Calculated properties

Q: What does r2SCAN give for Ga$_{4}$NP$_{2}$Bi [Pmm2]?
A: The volume is 20.2 Å³/atom.

Q: What does HSE06 give for ScCo$_{4}$Zn [F$\bar{4}$3m] (+4.5% uniaxial strain along [111])?
A: The volume is 13.8 Å³/atom.

Q: What does SOGGA11 give for ZnHgSe$_{2}$ [Cm]?
A: The volume is 28.1 Å³/atom.

Q: What does SCAN give for Ga2CS [P-4m2]?
A: The volume is 16.0 Å³/atom.

Q: What does HISS give for W$_{2}$RuCu [Cmmm]?
A: The volume is 14.0 Å³/atom.

Task: estimate the PBEsol result for CsRbZnSe [F$\bar{4}$3m].
Answer: volume 35.0 Å³/atom

Q: What does optB88-vdW give for AgPt$_{5}$ [P4/mmm]?
A: The volume is 16.0 Å³/atom.

Task: estimate the vdW-DF-C09 result for La$_{2}$RuAg [P2$_{1}$/m].
Answer: volume 24.9 Å³/atom

Task: estimate the PBEsol result for Ti$_{3}$Ru [Immm] (+1% biaxial strain in the (001) plane).
Answer: volume 15.4 Å³/atom

Q: What does PET-OMat-S (machine-learned potential) give for CeNiO$_{3}$ [R$\bar{3}$c] (remark: not the ground state)?
A: The volume is 11.9 Å³/atom.

Q: What does r2SCAN give for ZrRh2Zn [Fm-3m]?
A: The volume is 15.3 Å³/atom.

Task: estimate the PET-OMat-S (machine-learned potential) result for Ba$_{3}$Cr$_{2}$S$_{6}$ [I4/mmm].
Answer: volume 25.6 Å³/atom

Q: What does SevenNet-0 (machine-learned potential) give for InAl$_{3}$AsSb$_{3}$ [Cm] (+2% biaxial strain in the (001) plane)?
A: The volume is 30.2 Å³/atom.

Task: estimate the SOGGA11 result for ringwoodite (magnesium orthosilicate).
Answer: volume 9.6 Å³/atom
When it is measured, the volume is 9.36 Å³/atom (diffraction).

Task: estimate the BLYP result for TiRhCu [C2/c] (+4.5% biaxial strain in the (010) plane).
Answer: volume 15.7 Å³/atom

Q: What does PBEsol give for Ca3AlGa2Si2NbO14 [C2]?
A: The volume is 12.1 Å³/atom.

Task: estimate the r2SCAN result for SrRhGe$_{3}$ [I4mm] (at 5 GPa).
Answer: volume 19.1 Å³/atom

Q: What does MACE-MPA-0 (machine-learned potential) give for tetragonal molybdenum monoboride (+0.8% biaxial strain in the (100) plane)?
A: The volume is 10.5 Å³/atom.
When unstrained MoB (I41/amd) is measured, the volume is 10.23 Å³/atom (diffraction).

Task: estimate the PBEsol result for CdRh$_{2}$Zn [Fm$\bar{3}$m].
Answer: volume 14.6 Å³/atom

Task: estimate the PBEsol+D4 result for BaLaNO [R3m].
Answer: volume 19.1 Å³/atom

Task: estimate the MS-PBEl result for InGa$_{2}$Al$_{2}$Sb$_{5}$ [Imm2].
Answer: volume 30.7 Å³/atom

Task: estimate the MACE-MPA-0 (machine-learned potential) result for ruthenium aluminide [P2/m].
Answer: volume 13.6 Å³/atom
When RuAl (Pm-3m) is measured, the volume is 13.39 Å³/atom (diffraction).

Task: estimate the PET-OMAD-S (machine-learned potential) result for Zr$_{3}$Nb$_{3}$C$_{4}$ [C2].
Answer: volume 13.8 Å³/atom

Task: estimate the r2SCAN result for CaIrN [P42/mmc].
Answer: volume 16.0 Å³/atom